Task: estimate the PBEsol result for the (110) surface of AgCuIn6 (space group C2/m) (11.7 Å film).
Answer: work function Φ 4.05 eV

Task: estimate the PBE result for the (001) monoclinic Li2CO3 surface (slab thickness = 11.5 Å).
Answer: mean nearest-neighbor separation 1.497 Å, distance between the top and bottom atomic planes of the slab 9.112 Å and smallest interatomic separation 1.287 Å

Task: estimate the HSE03 result for the (010) Sc4AlN5 surface (space group Immm) (slab thickness = 4.4 Å).
Answer: electron affinity (EA) 2.26 eV

Task: estimate the PBEsol result for the (010) ZrVSe4 surface (space group Pc) (slab thickness = 6.3 Å).
Answer: total magnetic moment per atom 0.17 Bohr magnetons per atom

Task: estimate the rev-vdW-DF2 result for a two-dimensional structure of alpha-GeS (4 layers thick) (remark: doubtful).
Answer: electron band mass 1.65 m₀

Task: estimate the LDA result for neutral interstitial oxygen (O_i) in ZrTiN2 (space group R-3m) (cell size N_atoms = 32).
Answer: N(E) within ~0.4 eV of E_F 0.321 states/eV per atom

Q: What does HSEsol give for the (11-20) Al4PAs2Sb surface (space group R3m) (slab thickness = 4.1 Å)?
A: The E_vac − E_VBM is 6.08 eV.

Task: estimate the PBE result for the (100) Ga3SbS4 surface (space group I4/mmm) (slab thickness = 5.5 Å).
Answer: surface energy 0.12 J/m^2

Q: What does PBE give for the (11-20) Sn2Si3C4Ge surface (space group P3m1) (slab thickness = 3.4 Å)?
A: The mean nearest-neighbor separation is 1.929 Å, the distance between the top and bottom atomic planes of the slab is 3.107 Å and the smallest interatomic separation is 1.769 Å.

Task: estimate the PBEsol result for a (11-20) surface slab of PdAu (~8 Å thick, outermost Au replaced by Cu).
Answer: work function Φ 4.83 eV

Q: What does r2SCAN give for alpha-quartz SiO2?
A: The V/N is 12.6 Å³/atom.
In the lab, it shows a volume of 13.03 Å³/atom (diffraction).

Task: estimate the r2SCAN result for a neutral magnesium vacancy (V_Mg) in NaCl-type MgSe (cell size N_atoms = 32).
Answer: calculated largest gap near E_F 2.360 eV and calculated ε(lowest unoccupied) − ε(highest occupied) 0.000 eV
Experiment gives undoped MgSe (zinc blende, F-43m) a band gap of 4.05 eV (300 K).

Task: estimate the PET-OMat-S (machine-learned potential) result for Cu2HgI4 (space group P-42m).
Answer: V/N 34.6 Å³/atom
As measured, it has a volume of 32.40 Å³/atom (diffraction).

Q: What does WC give for ZrTaSiGe (space group Pmmm) (remark: doubtful: it includes the strain energy of another functional's geometry)?
A: The mixing enthalpy with respect to Pmmm Zr2SiGe and Pmmm Ta2SiGe is 23.11 meV/atom.

Q: What does r2SCAN give for Al substituting for Sn in Cu2NiSnSe4 (space group I-4) (1 in 4)?
A: The substitution energy E_sub is -1.25 eV.

Task: estimate the PBE+D3(BJ) result for a two-dimensional structure of Ga2SeS (space group P-3m1) (1-layer) (remark: doubtful).
Answer: electron affinity (EA) 3.67 eV